Calculated properties

* Ba2SeF2 [P-3m1]: r²SCANh formation energy -3.5 eV per atom
* TlBi2CuTe4 [Cmc21]: r²SCAN+rVV10 shear modulus 15 GPa, Young's modulus 39 GPa
* Sr₃Mn₂Sb₂Te₂ [R3m]: r2SCAN meta-GGA largest atomic moment 4.28 μB, magnetisation 0.00 T, lead of parallel spins over the best other order -206 meV per magnetic atom
* IrOF₄ [C2/c]: r²SCAN+rVV10 formation energy -1.4 eV per atom
* PuScNi₃Ga [P3̄m1]: GGA-PBE net magnetic moment 0.0 μB per atom
* Be₄SiN₄ [P3m1]: r2SCAN meta-GGA formation energy -1.2 eV per atom
* barium hexafluoroarsenate [P4̄m2]: r²SCAN+rVV10 density 3.61 g/cm³, energy above competing phases 23 meV/atom, cohesive energy 4.02 eV/atom
* Ti₂PtC [P6₃/mmc]: r2SCAN meta-GGA volume 13 Å³ per atom
* Cs₃SrAlSn₃ [Cmc2₁]: r2SCAN meta-GGA volume 46 Å³ per atom
* RbNaFe₂O₄ [Pc]: r2SCAN meta-GGA theoretical least direct gap 2.59 eV
* Na₅GaGe₂ [P2₁/m]: r2SCAN meta-GGA volume 26 Å³ per atom
* RbVCl₃ [P6₃/mmc]: r²SCAN+U volume 26 Å³ per atom [measured: volume 25.77 Å³/atom (diffraction)]
* tin(II) sulfide [R3̄m]: r²SCAN+rVV10 share of Sn s in the valence edge 32 %
* Ce₃Fe₂O₉ [P4/mmm]: r2SCAN meta-GGA theoretical band gap 1.3 eV
* CrNbF₆ [P4/mmm]: r²SCAN+U volume 16 Å³ per atom [measured: CrNbF6 (I4/mmm): volume 16.22 Å³/atom (293 K, diffraction)]
* Fe3RhB2 [Fmm2]: r2SCAN meta-GGA density 8.25 g/cm³, energy above competing phases 55 meV/atom, cohesive energy 5.53 eV/atom, states at Fermi level 0.51 per eV per atom
* Ca₂LaF₇ [Imm2]: r2SCAN meta-GGA net magnetic moment 0.0 μB per atom
* TbBi2O4Br [P4/mmm]: r²SCAN+rVV10 formation energy -2.2 eV per atom
* bismuth manganese trioxide [C2/c], gap: HSE06, wavelength: 589, thickness: 500: r²SCAN+U theoretical Kane energy of the transition across the least direct gap 0.16 eV
* Cs₂KVF₆ [Fm3̄m]: HSE06 hybrid DFT theoretical band gap 3.5 eV
* Pb₂IF₃ [Cmcm]: r2SCAN meta-GGA electronic permittivity by r2SCAN 3.98
* NaMn₂AgBi₂ [P4mm]: r²SCAN+rVV10 volume 24 Å³ per atom
* K₂CaZrSe₄ [C2/c]: r²SCAN+rVV10 density 3.97 g/cm³, energy above competing phases -20 meV/atom, cohesive energy 4.40 eV/atom
* cesium trichlorochromate(II) [I4/mcm]: r2SCAN meta-GGA density 3.74 g/cm³, cohesive energy 3.42 eV/atom, states at Fermi level 0.121 per eV per atom